Bi2Ga2Rh4K (space group P4/mmm, No. 123) / r²SCAN / average volume per atom 20.8 Å³/atom
Mg7Be8Al2Si15P32 (space group P-4) / LAK / average volume per atom 19.0 Å³/atom
Na7EuBe8SiO32As7 (space group C2, No. 5) / PBE0 / average volume per atom 12.3 Å³/atom
SbAsTe3 (space group R3c, No. 161), non-spin-polarized / r²SCAN+rVV10 / average volume per atom 31.7 Å³/atom
Pt (space group Pm-3n, No. 223) / r²SCAN / average volume per atom 15.8 Å³/atom; vs measured: Pt (Fm-3m): volume = 15.08 Å³/atom (diffraction)
InSc3BaON (space group P4/nmm, No. 129) / r²SCAN / average volume per atom 20.2 Å³/atom
CuP3O8 (space group P-1, No. 2) / r²SCAN+rVV10 / average volume per atom 12.4 Å³/atom
Mg2As2O7 (space group C2/c) / r²SCAN / average volume per atom 11.8 Å³/atom; vs measured: Mg2As2O7 (C2/m): volume = 11.77 Å³/atom (diffraction)
Cu7Ta2Nb3VO18 (space group C2/m) / r²SCAN / average volume per atom 13.2 Å³/atom
In2Se3 (space group R3m) / r²SCAN / average volume per atom 28.5 Å³/atom; vs measured: volume = 27.25 Å³/atom (diffraction)
Lu2S3 (space group Pbcn, No. 60) / r²SCAN+rVV10 / average volume per atom 22.6 Å³/atom
LaRbO2 (space group R-3m, No. 166) / r²SCAN / average volume per atom 19.8 Å³/atom; vs measured: volume = 19.82 Å³/atom (diffraction)
CuTaO3 (space group R-3c) / r²SCAN+rVV10 / average volume per atom 10.9 Å³/atom
GaZn4Ir8Si3 (space group P4/mmm, No. 123) / r²SCAN / average volume per atom 13.3 Å³/atom
Al2Be3P4 (space group I-42m, No. 121) / r²SCAN / average volume per atom 16.3 Å³/atom
Pb3O4 (space group P42/mbc) / r²SCAN / average volume per atom 18.8 Å³/atom; vs measured: volume = 18.20 Å³/atom (293 K, diffraction)
Hf2Lu4C5 (space group C2/m, No. 12) / r²SCAN / average volume per atom 15.5 Å³/atom
GaNaSb2 (space group P21/c, No. 14) / r²SCAN+rVV10 / average volume per atom 30.3 Å³/atom
IrScO3 (space group R-3, No. 148) / r²SCAN / average volume per atom 11.3 Å³/atom
Co4Cu3CsGe2O12 (space group P321, No. 150), non-spin-polarized / r²SCAN+U / average volume per atom 12.2 Å³/atom
SrThB2O6 (space group Pmn21, No. 31) / HSE06 / average volume per atom 12.3 Å³/atom
Al10Ga6B (space group R3m, No. 160) / r²SCAN / average volume per atom 15.9 Å³/atom
SnGa2CdN4 (space group I-4, No. 82) / r²SCAN / average volume per atom 13.3 Å³/atom
BiYAsCl3 (space group P-3, No. 147) / r²SCAN+rVV10 / average volume per atom 31.3 Å³/atom
MgAlSbTe (space group Pmn21) / HSEsol / average volume per atom 30.8 Å³/atom
B2 ScPt (space group Pm-3m) / revTPSS / average volume per atom 17.5 Å³/atom; vs measured: volume = 17.48 Å³/atom (diffraction)
Sc3AsSe3 (space group I4132) / r²SCAN / average volume per atom 23.2 Å³/atom
Sc2Ge3Br (space group Cmcm, No. 63) / r²SCAN+rVV10 / average volume per atom 20.0 Å³/atom
MnCd2MgTe4 (space group I-4, No. 82) / r²SCAN / average volume per atom 34.0 Å³/atom
Mo6CaNa2Se8 (space group P1, No. 1) / r²SCAN / average volume per atom 22.0 Å³/atom
TiO2 (space group Cmcm) / r²SCAN+U / average volume per atom 16.8 Å³/atom; vs measured: TiO2 (P42/mnm): volume = 10.41 Å³/atom (diffraction)
MnWZr (space group Imma, No. 74) / r²SCAN / average volume per atom 16.9 Å³/atom